First-principles data

crystal; space group; system; functional; cell volume per atom [Å³/atom]; experimental value
MgCdZnSe3; Cm; -; r2SCAN+D3(BJ); 25.4; -
tetragonal CaPdAgSi2; I-4m2, #119; -; PET-OMAD-S (machine-learned potential); 17.7; -
tetragonal InBi; P4/nmm, #129; biaxial ε∥ = +2.4%, (001) plane; rev-vdW-DF2; 31.9; unstrained InBi (P4/nmm): volume 29.88 Å³/atom (diffraction)
cubic SrCaCd2; Fm-3m, #225; -; r2SCAN; 30.4; -
Ta4Pt; I4/m; -; r2SCAN; 17.4; -
tetragonal MgLa2Ga3; P4/mmm, #123; -; r2SCAN; 23.7; -
tetragonal CdPbSe2; P4/mmm, #123; -; vdW-DF2; 29.9; -
Pb2HgSSe2; Imm2; -; HSE06; 26.5; -